HgAgSBr (Pmma) by r2SCAN+rVV10 -> volume per atom 26.1 Å^3/atom [measured: volume = 26.49 Å³/atom (diffraction)]
wulfenite (lead molybdate) by r2SCAN -> volume per atom 15.0 Å^3/atom [measured: volume = 14.88 Å³/atom (diffraction)]